In2PSb (P3m1) by PBEsol => formation energy per atom -0.07 eV/atom
villiaumite (sodium fluoride) by RPBE => atomic volume 14.1 Å^3/atom [measured: volume 12.49 Å³/atom (341 K, diffraction)]
AlInO3 (R-3c) by r2SCAN => harmonic mean of the directional hole effective masses 6.223 m0
InB5N6 (P-62m) by rev-vdW-DF2 => theoretical direct gap Eg,dir 3.263 eV
NbTaK6O16 (C2) by LDA (remark: doubtful) => electron effective mass 3.03 m0
3C-carborundum (F-43m), +3% isotropic strain within the (001) plane by PET-OMat-S (machine-learned potential) (remark: without LO-TO splitting) => highest phonon wavenumber at q = 0 (without LO–TO splitting) 742 cm^-1 [measured: unstrained SiC (3C (zinc blende), F-43m): highest zone-centre phonon 797.5 cm⁻¹ (292 K, FTIR reflectance)]
Zn2Mg3S3Se2 (Cm) by PBEsol => atomic volume 22.5 Å^3/atom
VNb3CN3 (Pmm2), -1% strain applied along the [010] axis by PBE => atomic volume 10.4 Å^3/atom
SnAg2Tl2S4 (Ibam) by PBE => formation energy per atom -0.28 eV/atom
cubic strontium titanium trioxide (Pm-3m) by GW (G0W0 from PBE) => theoretical bandgap energy 3.47 eV [measured: band gap 3.3 eV (perovskite)]
PtSrSb (P-6m2) by PBEsol => lowest Γ-point phonon frequency excluding acoustic modes (imaginary reported as negative) 74.72 cm^-1
Ti5Ge3 (P63/mcm), -3% strain applied along the [1-100] axis by PBE => theoretical bandgap energy 0.00 eV [measured: unstrained Ti5Ge3 (P63/mcm): band gap 0 eV (metallic, no gap)]